DFT results

| compound | space group | system | method | calculated largest energy gap near the Fermi level [eV] | calculated HOMO-LUMO energy gap ΔEHL [eV] | total spin moment ms of the cell [μ_B] | largest on-site spin moment [μ_B] | experiment |
|---|---|---|---|---|---|---|---|---|
| Ga3AlN4 | P-43m | neutral Ga vacancy, 32-atom cell | HSE06@PBE | 1.379 | 0.907 | 3 | 0.226 | Ga3AlN4 (alloy, P63mc): band gap = 3.95 eV (film, 106 nm, 300 K, spectroscopic ellipsometry) |